Calculated properties

Compound	Symmetry	Case	Theory	Result	measured
β-Mn2V2O7	C2/m, #12	-2.4% uniaxial deformation along [010]	GGA-PBE	cell parameter a 6.459 Å; lattice parameter b 8.568 Å; lattice parameter c 5.107 Å; D_calc 3.888 g/cm³; mean nearest-neighbour (NN) spacing 1.808 Å; minimum first-shell coordination distance d_min of V 1.738 Å	Mn2V2O7 (C2/m): a = 6.71, b = 8.726, c = 4.97 Å (on the paper's own axes); unstrained Mn2V2O7 (thortveitite type, C2/m): density = 3.79 g/cm³ (pycnometry)
Cs2FI	R-3m, #166	pressure: 6 GPa	GGA-PBE	mean atomic volume 32 Å^3/atom	-
SnCdO2	Cm, #8	Cm site ordering, fraction of unlike pairs = 33%	revPBE+D3(BJ)	DOS near E_F (about ±0.4 eV) 0.083 states/eV per atom	-
InAlPAs	Pmm2, #25	pressure: 1.5 GPa	GGA-PBE	minimum optical phonon frequency ω_min at the Γ point (imaginary modes negative) 77.13 cm-1	-
Sr2ZrTiO6	P4/mcc, #124	-	GGA-PBEsol	E_form -3.3 eV per atom	-
AgInBi2	Immm, #71	-	GGA-PBEsol	DOS near E_F (about ±0.2 eV) 0.491 states/eV per atom; Fermi-surface average of v_F 8.588 10⁵ m/s	-
Si3C2Ge	Cmc21, #36	-	PET-OMAD-S (machine-learned potential)	mean atomic volume 13 Å^3/atom	-
HfTaC2	P4/mmm, #123	-	GGA-PBEsol	DOS near E_F (about ±0.2 eV) 0.266 states/eV per atom; Fermi-surface average of v_F 8.009 10⁵ m/s	-